Calculated properties

With DFT-PBEsol, we obtain for ordered TiSi0.5Ge0.5N2O [No. 1] ((001)-plane biaxial strain: -1%) a lattice parameter a of 5.113 Å, a unit cell dimension b of 5.610 Å, a lattice parameter c of 5.723 Å, a theoretical density of 3.227 g cm⁻³, a mean nearest-neighbor separation of 1.753 Å and a shortest bond length from Si to its first coordination sphere of 1.647 Å. With DFT-r2SCAN, we obtain for GaSc3B [No. 221] (at 6 gigapascals) a lattice parameter a of 4.521 Å, a theoretical density of 3.872 g cm⁻³, a mean nearest-neighbor separation of 2.448 Å and a ⟨d⟩ from the Ga site to its 12 NNs of 3.197 Å. With DFT-r2SCAN, we obtain for rock-salt potassium bromide [No. 225] (at 2 gigapascals) a lattice parameter a of 6.397 Å, a theoretical density of 3.020 g cm⁻³, a mean nearest-neighbor separation of 3.198 Å, a shortest bond length from Br to its first coordination sphere of 3.198 Å, a maximum first-shell bond length around bromine of 3.198 Å and a relative change in volume ΔV/V0 of -9.293 %. Experimentally, KBr (NaCl structure, Fm-3m) at ambient pressure has a = 6.578 Å (x-ray diffraction). Experimentally, KBr (rocksalt, Fm-3m) at ambient pressure has a density of 2.75 g/cm³. Calculations on ordered Hf0.5Ti0.5GeO4 [No. 6] ([010] axis strained uniaxially by +2.4%) with DFT-PBEsol yield a lattice parameter a of 6.023 Å, a unit cell dimension b of 3.869 Å, a lattice parameter c of 8.748 Å, a theoretical density of 4.070 g cm⁻³, a mean nearest-neighbor separation of 1.813 Å and a shortest bond length from O to its first coordination sphere of 1.743 Å. With DFT-PBEsol, we obtain for LiNbO2 (lithium niobite) [No. 194] ((11-20)-plane biaxial strain: +1%) a lattice parameter a of 2.910 Å, a lattice parameter c of 10.49 Å, a theoretical density of 5.727 g cm⁻³, a mean nearest-neighbor separation of 2.118 Å, a shortest bond length from O to its first coordination sphere of 2.115 Å and a maximum first-shell bond length around oxygen of 2.142 Å. In experiments on unstrained LiNbO2 (hexagonal, P63/mmc), a = 2.906, c = 10.447 Å (X-ray powder diffraction). Calculations on ordered Hf0.25Zr0.25Ti0.5Se2 [No. 25] with DFT-PBEsol yield a lattice parameter a of 5.171 Å, a unit cell dimension b of 5.172 Å, a lattice parameter c of 10.50 Å, a theoretical density of 5.897 g cm⁻³, a mean nearest-neighbor separation of 2.540 Å and a shortest bond length from Se to its first coordination sphere of 2.472 Å. Calculations on NiPdPt2Si4 [No. 6] ((100)-plane biaxial strain: +1.2%) with DFT-PBE yield a lattice parameter a of 5.441 Å, a unit cell dimension b of 3.586 Å, a lattice parameter c of 6.043 Å, a theoretical density of 9.402 g cm⁻³, a mean nearest-neighbor separation of 2.404 Å and a shortest bond length from Si to its first coordination sphere of 2.367 Å. With DFT-PBE, we obtain for Sc5AlN6 [C2/m] (+2% biaxial strain in the (001) plane) a lattice parameter a of 14.03 Å, a unit cell dimension b of 3.216 Å, a lattice parameter c of 6.251 Å, a theoretical density of 4.066 g cm⁻³, a mean nearest-neighbor separation of 2.222 Å and a shortest bond length from N to its first coordination sphere of 2.185 Å. With DFT-r2SCAN, we obtain for ordered AlTe0.5S0.5 [No. 69] (at 2 gigapascals) a lattice parameter a of 6.211 Å, a unit cell dimension b of 10.90 Å, a lattice parameter c of 11.35 Å, a theoretical density of 3.693 g cm⁻³, a mean nearest-neighbor separation of 2.553 Å and a shortest bond length from S to its first coordination sphere of 2.248 Å. With DFT (LDA), we obtain for TaRbCs2O8 [No. 121] ((001)-plane biaxial strain: +1%) a lattice parameter a of 7.277 Å, a lattice parameter c of 7.644 Å, a theoretical density of 5.416 g cm⁻³, a mean nearest-neighbor separation of 1.852 Å, a shortest bond length from Cs to its first coordination sphere of 2.886 Å and a maximum first-shell bond length around cesium of 3.355 Å. With DFT-PBEsol, we obtain for ordered CsPbBr1.5Cl1.5 [No. 166] ((0001)-plane biaxial strain: +1%) a lattice parameter a of 8.197 Å, a lattice parameter c of 19.59 Å, a theoretical density of 4.485 g cm⁻³, a mean nearest-neighbor separation of 3.095 Å, a shortest bond length from Pb to its first coordination sphere of 2.813 Å and a maximum first-shell bond length around lead of 2.940 Å. Calculations on ScGaSi2O7 [C2] (at 15 GPa) with DFT-PBEsol yield a lattice parameter a of 6.223 Å, a unit cell dimension b of 7.960 Å, a lattice parameter c of 4.533 Å, a theoretical density of 4.257 g cm⁻³, a mean nearest-neighbor separation of 1.679 Å and a shortest bond length from Ga to its first coordination sphere of 1.911 Å. Calculations on Co2BaCN [No. 69] ((001)-plane biaxial strain: +1.5%) with DFT-PBEsol yield a lattice parameter a of 8.672 Å, a unit cell dimension b of 8.723 Å, a lattice parameter c of 8.934 Å, a theoretical density of 5.527 g cm⁻³, a mean nearest-neighbor separation of 2.073 Å and a shortest bond length from Ba to its first coordination sphere of 3.205 Å. Calculations on VNbO5 [No. 8] with DFT-PBEsol yield a lattice parameter a of 12.30 Å, a unit cell dimension b of 3.701 Å, a lattice parameter c of 3.980 Å, a theoretical density of 4.104 g cm⁻³, a mean nearest-neighbor separation of 1.769 Å and an angle between the a and c axes of the conventional cell of 90.82 °. Calculations on ordered Cd0.5Zn0.5S [No. 166] with DFT-PBE yield a lattice parameter a of 3.740 Å, a lattice parameter c of 18.48 Å, a theoretical density of 5.382 g cm⁻³ and a mean nearest-neighbor separation of 2.616 Å. Calculations on MnCdS2 [No. 8] ([100] axis strained uniaxially by +1.6%) with DFT-PBEsol yield a lattice parameter a of 7.063 Å, a unit cell dimension b of 11.96 Å, a lattice parameter c of 6.515 Å, a theoretical density of 4.190 g cm⁻³, a mean nearest-neighbor separation of 2.422 Å and a shortest bond length from Cd to its first coordination sphere of 2.525 Å. With DFT (LDA), we obtain for ordered Ga0.5Al0.5P [No. 156] (at 5 gigapascals) a lattice parameter a of 3.748 Å, a lattice parameter c of 6.183 Å, a theoretical density of 3.503 g cm⁻³, a mean nearest-neighbor separation of 2.300 Å, a shortest bond length from Al to its first coordination sphere of 2.300 Å and a maximum first-shell bond length around aluminum of 2.318 Å. With DFT-PBE, we obtain for CdNiNd4 [No. 216] a lattice parameter a of 13.94 Å. In the lab, CdNiNd4 (F-43m) shows a = 13.84 Å (Guinier powder X-ray diffraction). With DFT-PBEsol, we obtain for pyrochlore cadmium pyrotantalate a lattice parameter a of 10.38 Å, a theoretical density of 8.302 g cm⁻³ and a mean nearest-neighbor separation of 2.044 Å. As measured, it has a = 10.38 Å (diffraction). With DFT-PBE, we obtain for Mn12SmC6 [No. 166] a lattice parameter a of 9.286 Å and a lattice parameter c of 7.561 Å. With PBE+U, we obtain for VZn2As2O9 [No. 108] a lattice parameter a of 9.261 Å and a lattice parameter c of 9.666 Å. With DFT-PBEsol, we obtain for ordered Hf0.5Zr0.5Se2 [No. 166] ((0001)-plane biaxial strain: +0.5%) a lattice parameter a of 4.979 Å, a lattice parameter c of 17.79 Å, a theoretical density of 7.638 g cm⁻³, a mean nearest-neighbor separation of 2.658 Å, a shortest bond length from Hf to its first coordination sphere of 2.639 Å and a maximum first-shell bond length around hafnium of 2.889 Å. Calculations on ordered Ge0.75Sn0.25S0.5Te0.5 [No. 123] (at 2 gigapascals) with DFT-r2SCAN yield a lattice parameter a of 4.103 Å, a lattice parameter c of 11.48 Å, a theoretical density of 5.634 g cm⁻³, a mean nearest-neighbor separation of 2.829 Å, a shortest bond length from Te to its first coordination sphere of 2.822 Å and a maximum first-shell bond length around tellurium of 2.919 Å. Calculations on SiO2 (silicon dioxide) [No. 1] ((001)-plane biaxial strain: -2%) with DFT-PBEsol yield a lattice parameter a of 4.839 Å, a unit cell dimension b of 6.968 Å, a lattice parameter c of 7.224 Å, a theoretical density of 1.971 g cm⁻³, a mean nearest-neighbor separation of 1.619 Å and a shortest bond length from O to its first coordination sphere of 1.606 Å. Measurements on unstrained SiO2 (α-tridymite, triclinic (pseudo-orthorhombic), P1) find a density of 2.281 g/cm³.